Calculated properties

1. CuMo2Ti3 in P4/mmm: DFT (PBEsol) (remark: without LO-TO splitting) top zone-centre optical mode 288 cm⁻¹
2. AgCu2Pd3 in P-3m1: AM05 theoretical bandgap 0.0 eV
3. SrPAs in Cmcm: HSE06 hybrid DFT theoretical bandgap 0.0 eV
4. InAlMo2O8 in P-3m1, +1% biaxial strain in the (0001) plane: DFT (PBEsol) (remark: without LO-TO splitting) top zone-centre optical mode 975 cm⁻¹
5. Au2Mg2Ba in I4/mmm: r2SCAN meta-GGA (remark: without LO-TO splitting) top zone-centre optical mode 257 cm⁻¹
6. Sr2Se5S in P1: DFT (PBEsol) (remark: doubtful) conduction-band effective mass 0.18 m0
7. Sc3PtNi2 in P4/mmm: r²SCAN+rVV10 atomic volume 16 Å3/atom
8. Pt2TaSSe5 in P3m1, biaxially strained by -0.8% in the (0001) plane: SCAN average DOS within approximately ±0.2 eV of the Fermi level 0.228 states/eV per atom
9. tetragonal scheelite VBiO4: DFT-LDA theoretical bandgap 2.0 eV
10. InCsCl3 in Fm-3m: DFT (PBEsol) lattice constant a 10.88 Å, D_calc 3.647 g/cc, mean nearest-neighbour distance 2.834 Å
11. CsCaSb in P4/nmm: optB88-vdW enthalpy of formation -1.0 eV atom⁻¹
12. IrB in Cmcm: DFT-LDA average DOS within approximately ±0.2 eV of the Fermi level 0.119 states/eV per atom, E − E(P4/nmm) -9.42 meV per atom
13. wurtzite CdO in P63mc, +4.5% biaxial strain in the (10-10) plane, other dimensions held: DFT (PBEsol) energy relative to the unstrained structure 39.40 meV per atom, half-trace of the in-plane stress tensor (compression negative) 8.088 GPa
14. Al2Ti6C in P-62m: r2SCAN meta-GGA average DOS within approximately ±0.2 eV of the Fermi level 0.584 states/eV per atom
15. Ba4N2HI in R-3m: HSE06 hybrid DFT theoretical bandgap 2.0 eV
16. Al4InRh5 in P4/mmm: DFT (PBEsol) intrinsic resistivity at 300 K 6 μΩ-cm
17. tetragonal YNbO4 in I41/a: r2SCAN meta-GGA theoretical bandgap 4.4 eV [experimental value: YNbO4 (monoclinic fergusonite, C2/c): band gap = 4.55 eV (powder, UV-vis diffuse reflectance)]
18. TlI in Fm-3m: DFT (PBEsol) theoretical minimum direct energy gap 1.771 eV [experimental value: TlI (Cmcm): band gap = 2.87 eV (single crystal, 2 K, polarised reflectance)]
19. ZrWVN2 in Cc: r2SCAN meta-GGA λ 0.548, electronic mean free path at T = 300 K 3.026 nm
20. Y2MgF8 in C2/m, [010] axis strained uniaxially by +1.5%: MGGAC theoretical bandgap 8.5 eV
21. RbMg4P2Bi in R-3m: r²SCAN+SOC conduction-band effective mass 0.15 m0
22. Al7P5Sb2 in R3m: MS0 m_h* (harmonic average over directions) 0.311 m0
23. Ga2BAlN3As in Pm: r2SCAN meta-GGA m_h* (harmonic average over directions) 0.347 m0, highest Gamma-point phonon wavenumber of the calculated cell 858.4 cm⁻¹
24. Bi2Sr2O7 in Imma, [001] axis strained uniaxially by -0.8%: r2SCAN meta-GGA atomic volume 15 Å3/atom